First-principles data

formula	symmetry	system	experiment	method	remark	result
Cu3Al2	C2/m	(001) surface, 8.5 Å film	-	DFT (PBEsol)	-	density of states within about 0.2 eV of the Fermi level 0.345 states/eV per atom
Cs2PdPt2Se4	Fmmm	-	-	rev-vdW-DF2	-	mean electron mass 0.82 m_e
Ti2Mo2C3	R3m, No. 160	neutral vacant Ti site (site 2 of 2), supercell of 28 atoms	-	DFT (LDA)	-	density of states within about 0.4 eV of the Fermi level 0.484 states/eV per atom
Ni2ZnGa (110)	P4/mmm, No. 123	thickness t = 6.1 Å	-	DFT (PBE)	-	work function 4.85 eV
La3Sc	P6_3/mmc, No. 194	-	-	PET-OMat-S (machine-learned potential)	-	shear modulus (Hill average) 11.41 GPa; Young's modulus (Hill average) 29.95 GPa; elastic constant C11 41.10 GPa; elastic constant C12 15.51 GPa; elastic constant C13 19.48 GPa; elastic constant C33 51.34 GPa
Au2AgPd (11-20)	P-6m2, No. 187	thickness t = 4.3 Å	-	MACE-MPA-0 (machine-learned potential)	-	surface energy 1.04 J/m2
fcc Pt	-	-	volume 15.09 Å³/atom (diffraction)	DFT (PBEsol)	-	volume 15.0 Å³/atom
WSiC2 (11-20)	R3m, No. 160	thickness t = 7.8 Å	-	PET-OMAD-S (machine-learned potential)	-	surface energy 2.24 J/m2
rock-salt CaSe	Fm-3m	(110) surface, 6.2 Å film	-	DFT (r2SCAN)	-	mean distance to the nearest neighbour 2.921 Å; distance between the film's outermost nuclei 4.233 Å; shortest distance between two atoms 2.868 Å
Ca3SiO	Imma, No. 74	-	-	DFT (PBEsol)	-	calculated gap between filled and empty levels 0.019 eV
MoSi3C4 (11-20)	P3m1, No. 156	thickness t = 6.2 Å	-	WC	-	electron affinity 4.76 eV
HfZr	R-3m, No. 166	-	-	DFT (PBE)	-	density of states within about 0.2 eV of the Fermi level 1.528 states/eV per atom; mean Fermi velocity 4.408 10⁵ m/s
MgPbF4	P4/mmm, No. 123	-	-	DFT (LDA)	-	hole mass (harmonic mean over directions) 1.820 m_e
wurtzite ZnTe	-	-	volume 27.59 Å³/atom (diffraction)	DFT (PBEsol)	-	volume 28.0 Å³/atom
SnSi5Ge6	Cm	neutral Sn-on-Ge antisite (site 5 of 6), 36-atom cell	-	WC	-	calculated widest gap near the Fermi level 0.365 eV; calculated gap between filled and empty levels 0.365 eV
chalcopyrite CuAlS2 (110)	I-42d, No. 122	thickness t = 3.8 Å	-	DFT (PBEsol)	doubtful: it includes the strain energy of another functional's geometry	surface energy 0.50 J/m2